At the GGA-PBEsol level, K2TlSbS3 [P213] shows an average volume per atom of 29.2 Å³ per atom.

According to r2SCAN+rVV10, Cs3InGa2S6 [C2/c] has an average volume per atom of 31.3 Å³ per atom.

At the r²SCAN level, Sn2SbCl [R-3m] shows an average volume per atom of 30.1 Å³ per atom.

Experiment gives NaBF4 (Cmcm) a volume of 12.11 Å³/atom (diffraction). According to r2SCAN+rVV10, ferruccite (NaBF4) [Cmcm] has an average volume per atom of 11.3 Å³ per atom.

According to optB86b-vdW, Ga2GeSe2 [No. 156] has an average volume per atom of 24.8 Å³ per atom.

According to r²SCAN, Li2BeSiS4 [No. 111] has an average volume per atom of 17.6 Å³ per atom.

At the r²SCAN level, the cesium lithium aluminum chloride Cs2LiAlCl6 [No. 225] shows an average volume per atom of 25.8 Å³ per atom.

In experiments on Ba3Al2Si2 (Immm), the volume is 29.86 Å³/atom (diffraction). At the r²SCAN level, Ba3Al2Si2 [Immm] shows an average volume per atom of 31.6 Å³ per atom.

At the r2SCAN+rVV10 level, K2C2O4·H2O [No. 15] shows an average volume per atom of 12.2 Å³ per atom.

At the r2SCAN+rVV10 level, the potassium silver sulfide KAg3S2 [No. 164] shows an average volume per atom of 25.6 Å³ per atom.

According to r²SCAN, LiTi3Ir2Ga3 intermetallic [No. 189] has an average volume per atom of 14.8 Å³ per atom.

At the r²SCAN level, Zr2CSe MAX phase shows an average volume per atom of 16.5 Å³ per atom.

According to r2SCAN+rVV10, the calcium mercury chloride CaHgCl4 [No. 14] has an average volume per atom of 27.1 Å³ per atom.

At the r²SCAN level, TaH [Cccm] shows an average volume per atom of 10.2 Å³ per atom.

At the r²SCAN level, the barium indium germanide BaIn6Ge2 [No. 123] shows an average volume per atom of 26.9 Å³ per atom.

According to r²SCAN, RuCu2AlSi [P4/mmm] has an average volume per atom of 12.3 Å³ per atom.

According to optB86b-vdW, CsBr3F [P4/mmm] has an average volume per atom of 34.5 Å³ per atom.

At the r2SCAN+rVV10 level, Tl3SeI [No. 148] shows an average volume per atom of 35.1 Å³ per atom.

According to r2SCAN+rVV10, KHf3Bi5 [P6/mmm] (no spin) has an average volume per atom of 31.8 Å³ per atom.

At the GGA-PBE level, the lithium nickel silicide LiNiSi [No. 164] shows an average volume per atom of 11.4 Å³ per atom.

At the GGA-PBEsol level, RuRhCuSn intermetallic [No. 216] shows an average volume per atom of 14.4 Å³ per atom.

According to r²SCAN, Cu2HgO4 [I41/a] has an average volume per atom of 11.1 Å³ per atom.

Experimentally, ZnTe (F-43m) has a volume of 28.22 Å³/atom (diffraction). At the r2SCAN+rVV10 level, CsCl-type ZnTe shows an average volume per atom of 22.4 Å³ per atom.

Measurements on MgCuSn (F-43m) find a volume of 20.09 Å³/atom (diffraction). According to GGA-PBEsol, MgCuSn intermetallic [No. 129] has an average volume per atom of 19.0 Å³ per atom.